First-principles data

At the HSE level, GaCdBi2 (Fm-3m) shows a mean atomic volume of 26.6 A^3/atom.
At the GGA-PBEsol level, monoclinic Ga2HfF8 (C2/m) shows a mean atomic volume of 14.3 A^3/atom.
At the HSE level, monoclinic LaCdSrBaTe4 (P2/m) shows a mean atomic volume of 36.1 A^3/atom.
At the r²SCAN level, hexagonal AuAgNa2S2 (P-6m2) shows a mean atomic volume of 20.6 A^3/atom.
According to GGA-PBEsol, tetragonal Hf5N4 (I4/m) (-1.2% biaxial strain in the (110) plane) has a mean atomic volume of 12.4 A^3/atom.
According to HSE, tetragonal Au2NpGe2 (I4/mmm) (+0.75% uniaxial strain along [100]) (remark: not the ground state; doubtful: the cells may be in different spin or electronic states, so their differences needn't come from the stated change) has a mean atomic volume of 20.2 A^3/atom.
According to PET-OMAD-S (machine-learned potential), tetragonal Ga6PdBa (P4/mmm) (+1% biaxial strain in the (001) plane) has a mean atomic volume of 20.1 A^3/atom.
At the r²SCAN level, orthorhombic GeSi6C (Amm2) (+1.5% uniaxial strain along [001]) shows a mean atomic volume of 17.8 A^3/atom.
At the SevenNet-l3i5 (machine-learned potential) level, tetragonal Pt4RhNi3 (I4/mmm) shows a mean atomic volume of 13.8 A^3/atom.
At the GGA-PBEsol level, hexagonal AlZnMg2 (P6_3/mmc) shows a mean atomic volume of 18.9 A^3/atom.
According to WC, tetragonal Zn3CdO4 (P-4m2) (-2.25% biaxial strain in the (001) plane) has a mean atomic volume of 12.6 A^3/atom.
At the r²SCAN+SOC level, trigonal BeCaAsH (P3m1) shows a mean atomic volume of 14.6 A^3/atom.
According to HSE06+D3(BJ), rhombohedral BiAt3 (R-3) has a mean atomic volume of 42.0 A^3/atom.
At the PET-OMAD-S+D3(BJ) (machine-learned potential) level, BiAs7S12 (Pm) shows a mean atomic volume of 19.7 A^3/atom.
According to SOGGA11, tetragonal ZnAu3V2 (P4/mmm) (remark: not the ground state; doubtful) has a mean atomic volume of 15.8 A^3/atom.
According to r²SCAN, tetragonal Al3Co3Ti2 (P4mm) has a mean atomic volume of 13.1 A^3/atom.
According to PBE0, rhombohedral Al2SbAs (R-3m) has a mean atomic volume of 26.7 A^3/atom.
At the rigid-ion Morse (force field) level, Ba5SrTi4O14 (Amm2) (at 4.5 GPa) shows a mean atomic volume of 13.6 A^3/atom.
According to PET-MAD-S 1.6 (machine-learned potential), orthorhombic Sn3Pd12Sb (Fmm2) has a mean atomic volume of 16.1 A^3/atom.
Experiment gives unstrained InP (F-43m) a volume of 25.41 Å³/atom (diffraction). According to PET-MAD-S 1.6 (machine-learned potential), rock-salt InP (-1.5% biaxial strain in the (001) plane) has a mean atomic volume of 20.2 A^3/atom.
At the r²SCAN level, orthorhombic Ga2Ti (Cmmm) (-2.4% uniaxial strain along [010]) shows a mean atomic volume of 15.2 A^3/atom.
Experiment gives unstrained AlNaSe2 (C2/c) a volume of 24.88 Å³/atom (diffraction). At the HSE level, tetragonal AlNaSe2 (I-42d) (+0.8% uniaxial strain along [110]) shows a mean atomic volume of 26.4 A^3/atom.
At the MACE-MPA-0 (machine-learned potential) level, rhombohedral PbZnO3 (R-3) shows a mean atomic volume of 12.8 A^3/atom.
At the r²SCAN+rVV10 level, Zr5Se6Te4 (P-3m1) (+1% biaxial strain in the (0001) plane) shows a mean atomic volume of 28.1 A^3/atom.